Simulation summary

orthorhombic CaLaNiN (Cmcm), element: Ni; r2SCAN, initial state alone; site-averaged Ni 2p3/2 BE (initial-state approximation): 852.10 eV; range of initial-state Ni 2p3/2 binding energies across sites: 0.00 eV
HfGeTe4 (Cmc21); derived from G0W0 from r2SCAN; bandgap calculated with G0W0: 0.85 eV; vs expt.: band gap 0.6 eV (UV-vis-NIR absorption)
CaSnGe4Te6 (Cm); HSE06; theoretical band gap: 0.91 eV
cubic LiIr2Ge (Fm-3m); GGA-PBEsol; resistivity of a square wire of width 8 nm at room temperature: 12.4 uOhm cm
hexagonal LiCu2Sn (P6_3/mmc); GGA-PBE; net spin moment: 0.00 Bohr magnetons per atom
tetragonal KMgP (P4/nmm); r²SCAN; formation energy from the elements: -0.81 eV per atom
LiCoNbSe4 (P3m1); linear response in PBEsol; electron-phonon coupling parameter λel-ph: 0.93
tetragonal Ag2SrSiS4 (I-42m); r²SCAN; formation energy from the elements: -1.02 eV per atom
hexagonal LaMg2 (P6_3/mmc); GGA-PBEsol; ωln: 7.0 meV; London penetration depth λL in the clean limit: 118 nm; clean-limit coherence length: 22 nm; relative width of the superconducting gap distribution on the Fermi surface: 23 %; product λ⟨ω²⟩ of EPC constant and mean square phonon frequency: 117 meV²
monoclinic CsLa(SeO4)2 (P2_1/c); r²SCAN (remark: without LO-TO splitting); top zone-centre optical mode: 924 cm-1
1T-HfS2 (P-3m1); r2SCAN+D4; theoretical density: 5.90 g/cc; ΔE vs. competing phases: -90 meV per atom; vs expt.: density 6.03 g/cm³ (hexagonal, theoretical density)
tetragonal PrPd4Ag5 (P4/mmm); GGA-PBEsol; minimum eigenvalue of the electron-phonon resistivity tensor ρe-ph at room temperature: 7.24 uOhm cm; resistivity anisotropy ρ_max/ρ_min: 2.67; phonon-limited electrical resistivity at 77 K from the Ziman formula: 1.72 uOhm cm; phonon-limited (1/ρ)(dρ/dT) at room temperature: 0.35 % per K; electron mean free time in the Drude model at room temperature: 32.3 fs; DFT-PBEsol intraband plasma frequency: 4.07 eV
tetragonal RbSeH (P4/nmm); DD-RSH-CAM with spin-orbit coupling; theoretical band gap: 4.48 eV
tetragonal PtInAl (P4/mmm); r2SCAN, from the optical spectrum; Drude plasma energy ħω_p: 6.95 eV
Rb2Pd3PtO6 (R-3m); r²SCAN; theoretical density: 6.08 g/cc; ΔE vs. competing phases: -28 meV per atom; cohesive energy of the solid: 3.98 eV per atom
orthorhombic PtAlF7 (Imma), temperature: 300; Boltzmann equation in PET-MAD, on a structure that the potential relaxed and DFT didn't; average phonon thermal conductivity at room temperature from Boltzmann transport with an ML potential: 3.23 W/(m K); lattice contribution to the thermal conductivity at room temperature, maximum over all directions (Boltzmann transport, machine-learnt potential): 3.98 W/(m K); smallest eigenvalue of κ_lat (ML potential, phonon BTE, T = 300 K): 1.84 W/(m K); lattice thermal conductivity anisotropy ratio κ_max/κ_min at room temperature (BTE, machine-learned potential): 2.16; direction-averaged LTC in the isotopically pure limit at room temperature (MLP-based phonon BTE): 3.24 W/(m K); mean relative phonon linewidth at room temperature (BTE, machine-learning potential): 2.9 %